DFT results

Crystal, Space group, System, expt., Theory, Average volume per atom [Å³/atom]
Zr2SiN3, #164, -, -, MACE-MPA-0 (machine-learned potential), 10.9
4H-Si, #194, -, Si (Fd-3m): volume 20.02 Å³/atom (diffraction), LDA, 19.5
NaBe2Ge2, #129, -, -, WC, 15.4
LaAsTe3, #11, +3% uniaxial strain along [100], -, LDA, 29.8
ordered MoS1.75Se0.25, #156, -0.5% biaxial strain in the (0001) plane, -, PBE+D3(BJ), 17.4
Al2SiO5, C2/c, -, Al2SiO5 (P-1): volume 9.17 Å³/atom (diffraction), rigid-ion Morse (force field), 8.5
Sr2PbHf3O9, P4/mmm, at 4 GPa, -, MACE-MPA-0 (machine-learned potential), 13.9
WZrSeTe3, #156, -2.25% uniaxial strain along [1-100], -, rev-vdW-DF2, 26.3
Mg5ZnO6, C2/m, +0.75% biaxial strain in the (010) plane, -, PBE, 9.8
L10 ZnPt, -, -, volume 14.40 Å³/atom (diffraction), PET-OMat-S (machine-learned potential), 14.6
ordered Si0.5Ge0.25Sn0.25, #160, +1.5% biaxial strain in the (10-10) plane, -, PET-MAD-S 1.6 (machine-learned potential), 24.7
PbSnI6, R3, -, -, PBE+D3, 43.7